Simulation summary

Q: What does GGA-PBEsol give for half-Heusler TiNiSn (pressurized to 2.5 GPa)?
A: The average electron effective mass is 0.74 m₀.
Experimentally, TiNiSn (half-Heusler, F-43m) has an electron mass of 1.9 m_e (polycrystal, 1.3e+19 carriers per cm³, 298 K, density-of-states, derived from Seebeck coefficient and carrier density, minor Ti6Sn5 and Sn phases, Seebeck and Hall).

Q: What does GGA-PBE give for wurtzite CdS in P63mc?
A: The average volume per atom is 25.9 Å3/atom.
Experiment gives CdS (P63mc) a volume of 25.12 Å³/atom (diffraction).

Q: What does r²SCAN give for NaZnP in F-43m?
A: The lowest optical phonon frequency at Γ (imaginary shown as negative) is 168.1 cm-1.

Q: What does GGA-PBEsol give for AlB2-type TaB2?
A: The average volume per atom is 9.0 Å3/atom.
Experiment gives it a volume of 8.93 Å³/atom (diffraction).

Q: What does r²SCAN give for rocksalt CaO (pressurized to 12 GPa) (remark: doubtful: the cell isn't fully relaxed)?
A: The calculated electronic band gap is 4.16 eV.
In the lab, CaO (Fm-3m) at ambient pressure shows a band gap of 6.9 eV (direct, from optical data).

Task: estimate the r²SCAN result for SnSi7 in P-43m (remark: doubtful: it includes the strain energy of another functional's geometry).
Answer: E_f 0.09 eV atom⁻¹

Task: estimate the GGA-PBEsol result for GaAlNP in Pmm2.
Answer: compression modulus 121 GPa

Q: What does revPBE give for C15 CaPd2 in Fd-3m?
A: The calculated electronic band gap is 0.00 eV.

Task: estimate the RPBE result for TaNbN in P4/nmm.
Answer: E_f -0.71 eV atom⁻¹

Task: estimate the r²SCAN result for hexagonal diamond Si in P63/mmc (+3% biaxial strain parallel to (0001), zero out-of-plane strain).
Answer: mean nearest-neighbour distance 2.390 Å, minimum first-shell distance around Si 2.390 Å and first-shell Si bond distance (max.) 2.406 Å

Task: estimate the B3LYP result for zincblende AlP.
Answer: calculated electronic band gap 2.98 eV
In the lab, it shows a band gap of 2.45 eV (300 K, indirect).

Q: What does GGA-PBE give for RbK3Cl4 in Pm-3m?
A: The average volume per atom is 34.1 Å3/atom.

Task: estimate the r²SCAN result for gamma-MoC in P-6m2 (at 15 GPa).
Answer: average DOS within approximately ±0.2 eV of the Fermi level 0.187 states/eV per atom, mean Fermi velocity ⟨v_F⟩ 6.089 10⁵ m/s, direction-averaged Drude plasma frequency 4.343 eV, basal-plane Drude plasma energy ħω_p 4.522 eV, intraband plasma energy for polarisation parallel to the c axis 3.959 eV and orientation-averaged ρλ product 16.63 10⁻¹⁶ Ω m²

Task: estimate the GGA-PBEsol result for Mo2CSi in P-6m2.
Answer: unit cell dimension a 2.954 Å, unit-cell edge length c 6.498 Å, density 7.842 g/cc and mean nearest-neighbour distance 2.280 Å

Task: estimate the GGA-PBEsol result for Si2GeSn in P-4m2 (remark: doubtful: the gap is so narrow that the bands may be crossed or inverted).
Answer: calculated E_g^dir 0.161 eV

Task: estimate the PW91 result for alpha-GeTe in R3m (-2% equibiaxial strain in (0001)).
Answer: average electron effective mass 0.46 m₀

Q: What does MACE-MPA-0 (machine-learned potential) give for B2 RuGa in Pm-3m?
A: The compression modulus is 189 GPa.

Task: estimate the LDA result for CdZn2S3 in P3m1.
Answer: E_f -0.80 eV atom⁻¹

Task: estimate the GGA-PBEsol result for SbCuS2 in P3m1.
Answer: calculated E_g^dir 0.411 eV
In the lab, SbCuS2 (Pnma) shows a smallest direct gap of 1.6 eV (300 K, optical absorption).

Task: estimate the rigid-ion Morse (force field) result for ZnAl2O4 spinel.
Answer: compression modulus 227 GPa
In experiments on it, the bulk modulus is 211 GPa (polycrystal).

Q: What does GGA-PBEsol give for NbMoRuC in P-6m2?
A: The E_f is -0.20 eV atom⁻¹.

Q: What does r²SCAN give for fcc Ir in Fm-3m?
A: The average volume per atom is 14.2 Å3/atom.
As measured, it has a volume of 14.15 Å³/atom (diffraction).

Q: What does PBEsol+D3(BJ) give for Li3Sb in Fm-3m (-0.8% biaxial strain in the (001) plane)?
A: The average volume per atom is 15.9 Å3/atom.
As measured, unstrained Li3Sb (Fm-3m) has a volume of 17.64 Å³/atom (diffraction).

Q: What does B3LYP give for Nowotny–Juza LiZnN?
A: The calculated electronic band gap is 2.44 eV.
Measurements on it find a band gap of 1.98 eV (photoacoustic spectroscopy).

Q: What does GGA-PBEsol give for InScAl2N4 in R-3m?
A: The average volume per atom is 10.1 Å3/atom.

Q: What does LDA give for HfZn3 in Fm-3m?
A: The average volume per atom is 14.3 Å3/atom.

Task: estimate the LAK result for A15 V3Si in Pm-3n.
Answer: average DOS within approximately ±0.2 eV of the Fermi level 1.378 states/eV per atom

Task: estimate the GGA-PBE result for TiGa2 in P6/mmm.
Answer: calculated electronic band gap 0.00 eV

Q: What does PET-OMAD-S (machine-learned potential) give for NaMg2 in Cmcm?
A: The G_Hill is 10.61 GPa, the aggregate Young's modulus Y (VRH) is 27.48 GPa, the maximum zone-centre vibrational frequency of the computational cell is 219.8 cm-1, the mixing energy relative to Na and Mg in the P63/mmc structure is 82.91 meV atom⁻¹, the ν (Hill average) is 0.295 and the longitudinal wave velocity of the polycrystalline aggregate is 4.838 km/s.

Task: estimate the PET-OMat-S (machine-learned potential) result for ZnGeN2 in R-3m (+2.4% equibiaxial strain in (0001)).
Answer: energy difference ΔE with respect to the unstrained lattice 16.17 meV atom⁻¹ and mean biaxial stress (tension positive) 10.45 GPa

Q: What does GGA-PBEsol give for wurtzite ZnO ([0001] axis strained uniaxially by +2%)?
A: The ⟨ε_⊥⟩ is -0.656 %.

Task: estimate the PET-OMat-S (machine-learned potential) result for AuAl3 in P63/mmc.
Answer: E_f -0.03 eV atom⁻¹